monoclinic titanium molybdenum tin sulfide (TiMo2SnS8) (C2/m, monoclinic), +1.6% biaxial strain in the (001) plane; DFT (r2SCAN); unit-cell edge length a 11.98 Å; b-axis length 6.752 Å; c 7.394 Å; ρ_calc 4.039 g/cm³; average distance from each atom to its closest neighbor 2.438 Å; d_min(S–first shell) 2.412 Å
trigonal In2SbAs (P3m1, trigonal); RPBE; mean atomic volume 34.4 Å³ per atom
tetragonal barium iron niobium oxide (Ba2FeNbO6) (P4/mmm, tetragonal), +2.4% biaxial strain in the (001) plane; DFT-PBEsol; unit-cell edge length a 4.090 Å; c 8.074 Å; ρ_calc 6.385 g/cm³; average distance from each atom to its closest neighbor 2.158 Å; d_min(O–first shell) 1.943 Å; distance from O to its farthest first-shell neighbor 2.094 Å
tetragonal lanthanum lutetium aluminum oxide (LaLuAl2O6) (I-42m, tetragonal), at 3 GPa; SevenNet-0 (machine-learned potential); mean atomic volume 10.4 Å³ per atom
orthorhombic intermetallic Ho6Co2Ga (Immm, orthorhombic); DFT-PBE (remark: 4f levels left out); calculated lowest unoccupied minus highest occupied band energy on the Brillouin-zone sampling grid (can exceed the band gap, 0 if smaller than 0.1 eV) 0.00 eV
cubic intermetallic TiZn2 (Fd-3m, cubic); DFT (LDA); bulk modulus B_0 150 GPa
cubic intermetallic ScMg (Pm-3m, cubic), on the lattice of ScAg; DFT-PBEsol; calculated bandgap energy 0.00 eV
rhombohedral Cs2Tl2I3Cl3 (R3m, rhombohedral), +1% biaxial strain in the (0001) plane, other dimensions held; DFT (LDA); hole conductivity effective mass (directional harmonic mean) 0.680 m₀
YGaAl6O12 (P1); DFT (r2SCAN); mean atomic volume 10.3 Å³ per atom
kesterite Cu2ZnSnSe4 (I-4); SevenNet-0 (machine-learned potential); mean atomic volume 23.9 Å³ per atom [experimental value: Cu2ZnSnSe4 (I-42m): volume 22.93 Å³/atom (diffraction)]
tetragonal strontium copper tungsten oxide (Sr2CuWO6) (I4/m, tetragonal); WC; maximum local spin moment 0.000 μ_B [experimental value: ordered moment 0.57 μB (for Cu, at 3 K, by neutron diffraction, on a powder)]
monoclinic SnGe3O8 (P2, monoclinic), +2% uniaxial strain along [001]; optB88-vdW; CBM effective mass 0.16 m₀
Zn3STe2 (P3m1); PET-OMAD-S+D3(BJ) (machine-learned potential); lowest zone-center optical phonon frequency (negative if imaginary) 35.26 cm-1
trigonal gallium aluminum nitride (GaAlN2) (P3m1, trigonal), +2.25% biaxial strain in the (0001) plane; DFT-PBE (remark: without LO-TO splitting); highest phonon wavenumber at q = 0 (without LO–TO splitting) 669 cm-1
hexagonal TaWS2Se2 (P-6m2, hexagonal), +3% biaxial strain in the (0001) plane, other dimensions held; r2SCAN+D3(BJ); DOS near E_F (about ±0.2 eV) 0.432 states/eV per atom; energy relative to the unstrained structure 27.46 meV atom⁻¹; direction-averaged in-plane stress σ_ip (positive for tension) 6.987 GPa
orthorhombic manganese cobalt fluoride (MnCoF4) (Cmmm, orthorhombic), -0.8% uniaxial strain along [100]; DFT-PBEsol; magnetic moment per atom 0.33 μB per atom
wurtzite AlSb; r2SCAN+D4; hole conductivity effective mass (directional harmonic mean) 0.244 m₀ [experimental value: AlSb (zincblende, F-43m): hole mass 0.4 m_e (300 K)]
4H-SiC, +2% biaxial strain in the (11-20) plane, other dimensions held; DFT-PBE; hole conductivity effective mass (directional harmonic mean) 0.642 m₀; energy relative to the unstrained structure 13.96 meV atom⁻¹; direction-averaged in-plane stress σ_ip (positive for tension) 10.34 GPa [experimental value: unstrained SiC (4H, P63mc): hole mass 1 m_e (density-of-states)]
defect chalcopyrite HgGa2Se4, -2% biaxial strain in the (110) plane; DFT (r2SCAN); hole conductivity effective mass (directional harmonic mean) 0.285 m₀; energy relative to the unstrained structure 5.421 meV atom⁻¹; direction-averaged in-plane stress σ_ip (positive for tension) -1.619 GPa
tetragonal niobium gold copper silicide (Nb2AuCuSi4) (P-4m2, tetragonal); DFT-PBE; DOS near E_F (about ±0.2 eV) 0.183 states/eV per atom
monoclinic Tl3AsSe2S (Cm, monoclinic), +1.6% uniaxial strain along [001], other dimensions held; DFT-PBE; lowest zone-center optical phonon frequency (negative if imaginary) 23.54 cm-1
tetragonal barium tantalum iridium oxide (Ba2TaIrO6) (P4/mmm, tetragonal); WC; DOS near E_F (about ±0.2 eV) 0.265 states/eV per atom
tetragonal tantalum oxide (Ta2O5) (I4/mmm, tetragonal); DFT-PBEsol; calculated bandgap energy 1.59 eV [experimental value: Ta2O5 (phase not stated): band gap 3.9 eV]
Ba2ZrTaO6 (P4/mmm), +2% uniaxial strain along [100], other dimensions held; DFT-PBEsol; DOS near E_F (about ±0.2 eV) 0.188 states/eV per atom; energy relative to the unstrained structure 5.877 meV atom⁻¹; axial stress under uniaxial loading (tensile positive) 6.228 GPa